Calculated properties

yttrium tantalate (space group P-4m2) (at 4 GPa) was studied in GW (G₀W₀@LDA), where its calculated direct band gap equals 4.466 eV. Measurements on YTaO4 (C2/c) at ambient pressure find a band gap of 5.0 eV (transmittance).
Within PET-OMat-S (machine-learned potential), Fe6GaSn (space group P-6m2) (at 7.5 GPa) is found to have an average volume per atom of 11.5 Å³/atom.
Within PET-OMat-S (machine-learned potential), HfTiSi4 (space group F222) (at 2.5 GPa) is found to have an average volume per atom of 15.0 Å³/atom.
Within r²SCAN, NiAl7 (space group C2/m) (-2.25% biaxial strain in the (001) plane) is found to have a ΔE vs. the undeformed cell of 10.24 meV/atom and an average in-plane stress (σ_xx + σ_yy)/2 (tensile > 0) of -5.162 GPa.
In3GaP2As2 (space group R3m) was studied in PET-OMAD-S (machine-learned potential), where its average volume per atom equals 25.4 Å³/atom.
Be2Ge (space group Fm-3m) (ε_biax = +0.75% in the (110) plane) was studied in PBE, where its average volume per atom equals 13.2 Å³/atom.
Within PBE, LaFe2GaSn2 (space group P2_1/m) is found to have a maximum spin magnetic moment on a single atom of 1.780 μB.
simple cubic bismuth (space group Pm-3m) (starting from the P21/m structure) was studied in LDA (remark: doubtful: it includes the strain energy of another functional's geometry), where its ΔE (vs. Pm-3m phase) equals -1.43 meV/atom.
Within PBE+D3, Sn4SSe5Te2 (space group P3m1) is found to have a calculated VBM–CBM gap of 0.00 eV.
Within LDA, VSeTe (space group P-6m2) (-2.4% biaxial strain in the (0001) plane) is found to have a magnetization M of 0.23 μB/atom.
Sn3Ge5 (space group P3m1) (+0.75% uniaxial strain along [11-20]) was studied in PBEsol, where its average transverse strain equals -0.220 %.
Zn2STe (space group R3m) was studied in HSE06, where its calculated VBM–CBM gap equals 1.25 eV. When ZnS0.5Te0.5 (alloy) is measured, the band gap is 2.36 eV.